formula	space group	system	theory	remark	result	measured
WSTe	Cm	sheet, 2 layers	PBE+D3(BJ)	-	theoretical lowest direct bandgap 1.041 eV	-
tetragonal Al3CuNiPt	P4mm	neutral antisite Ni on the Cu sublattice (NiCu), 24-atom supercell	r²SCAN	doubtful: a label or description may not fit the structure that was computed	average outward displacement of the defect's nearest neighbors -0.019 Å	-
TiCo2Mn	Fm-3m	(110) surface, 8.0 Å film	r²SCAN	doubtful	magnetization M 1.14 μB per atom	-
rhombohedral CHfNZr	R3m	neutral interstitial Hf (Hf_i), 28-atom supercell, referenced to the pure elements	GGA-PBEsol	doubtful: it includes the strain energy of another functional's geometry	formation energy E_f 10.04 eV	-
orthorhombic Ge2PdPt	Pmn21	neutral Pt vacancy (VPt), 32-atom supercell	GGA-PBE	-	DOS within ~0.4 eV of EF 0.304 states/eV per atom	-
IrPdGe	P4/nmm	Si substituting for Ge, 1 in 8	GGA-PBEsol	-	ΔE_sub -0.92 eV	-
CuPt-ordered AsGa2P(11-20)	-	8.0 Å thin film	GGA-PBE	-	surface energy 0.62 J/m2	-
monoclinic gallium sesquioxide(100)	-	17.7 Å thin film	HSE06@PBE	-	theoretical band gap Eg 4.21 eV	bulk Ga2O3 (β, C2/m): optical gap = 4.7 eV (single crystal, (100) face, UV transmission)
cubic AlGa3N4	P-43m	-	HSE06@PBE	-	theoretical band gap Eg 3.65 eV	Al0.25Ga0.75N (alloy, amorphous): optical gap = 4.1 eV (film, from transmission cutoff near 300 nm, UV-visible transmission)
Zn3CdS4	P-43m	-	GGA-PBEsol	-	modulus of rigidity (Hill average) 28.40 GPa; Hill-averaged Young's modulus 75.62 GPa; ΔE_mix vs. F-43m CdS and F-43m ZnS 15.15 meV per atom; νH 0.331; aggregate compressional wave velocity VP 5.040 km/s; transverse wave speed cT in a polycrystalline solid 2.531 km/s	-
trigonal In3N6Sc2Y	P3m1	N-site C (CN) (site 1 of 6), on 1 of 18 sublattice sites	GGA-PBEsol	-	a-axis length 3.304 Å; lattice parameter c 15.82 Å; average nearest-neighbor distance at the 6-coordinate dopant site 2.338 Å; relative change in mean atomic volume 0.647 %	-
cubic Al2LiRh	Fm-3m	neutral antisite Al on the Rh sublattice (AlRh), 32-atom supercell, referenced to the pure elements	PET-OMAD-S (machine-learned potential)	-	formation energy E_f 2.07 eV	-
LiO2Ti	-	(001)-oriented film, t ≈ 8 Å, outermost Ti atoms replaced with Ni	GGA-PBEsol	-	workfunction 4.40 eV	-
orthorhombic GeNiPdSi(010)	Pmc21	5.9 Å thin film	GGA-PBEsol	-	surface energy 1.83 J/m2	-
tetragonal AgHgLi6	P4/mmm	-	PW91	doubtful	ΔE_mix vs. Fm-3m HgLi3 and Fm-3m AgLi3 8.041 meV per atom	-
PdHfO3	R-3	-	GGA-PBE	doubtful: the cell's symmetry or starting geometry may have kept it from a lower structure	mean distance to the closest neighbouring atom 2.085 Å; shortest interatomic contact 2.041 Å	-
PtNiSi2	Pmc21	(010) surface, 11.6 Å film	GGA-PBEsol	-	DOS within ~0.2 eV of EF 0.488 states/eV per atom	-
HgS	-	(110) film, about 10 Å thick, with Te for the outermost S	HSE06@PBE	-	ionization energy 5.01 eV	-
monoclinic N6Ti5Zr	C2/m	-	r2SCAN+rVV10	-	DOS within ~0.4 eV of EF 0.419 states/eV per atom	-
monoclinic HfZrO4 (hafnium zirconate)	P21	-	GGA-PBEsol	-	cell volume per atom 11.1 Å^3/atom	-
monoclinic AlAs4Ga3(010)	Cm	9.9 Å thin film	GGA-PBE	-	theoretical band gap Eg 1.41 eV	Ga0.75Al0.25As (alloy, F-43m): band gap = 1.81 eV (film, 300 K, direct, reflectivity)
orthorhombic CoGe2Ni	Pmn21	neutral antisite Ni on the Co sublattice (NiCo), 32-atom supercell	GGA-PBEsol	-	DOS within ~0.4 eV of EF 0.414 states/eV per atom	-
monoclinic Al7As4GaSb4	Cm	-	GGA-PBEsol	-	formation enthalpy -0.23 eV/atom	-
elemental silicon-II	-	-	rSCAN	-	cell volume per atom 15.2 Å^3/atom	Si (Fd-3m): volume = 20.02 Å³/atom (diffraction)
monoclinic Se6Sn2Ti	C2/m	-	r²SCAN	-	DOS within ~0.2 eV of EF 0.186 states/eV per atom	-
PdNiSi2	Pmn21	-	GGA-PBE	-	a-axis length 3.411 Å; b-axis length 5.430 Å; lattice parameter c 5.923 Å; volumetric mass density 6.699 g/cc; mean distance to the closest neighbouring atom 2.358 Å; shortest interatomic contact 2.357 Å	-
monoclinic HfN3NbZr	C2	-	SevenNet-0 (machine-learned potential)	-	cell volume per atom 11.7 Å^3/atom	-
rhombohedral BGaP2(11-20)	R3m	7.1 Å thin film	GGA-PBEsol	-	theoretical lowest direct bandgap 1.039 eV	-
triclinic C10GeSi8Sn	P1	-	r²SCAN	-	theoretical band gap Eg 1.65 eV	-
tetragonal Ru2TaV(110)	P4/mmm	8.3 Å thin film	DFT-LDA	-	DOS within ~0.2 eV of EF 1.107 states/eV per atom	-
monoclinic HfS2Se2Ti	Pm	-	PBE+D3(BJ)	doubtful	DOS within ~0.4 eV of EF 0.196 states/eV per atom	-
tetragonal AsCuPY	P4/nmm	Y-site Zr (ZrY), on 1 of 8 sublattice sites	GGA-PBEsol	-	ΔE_sub 0.58 eV	-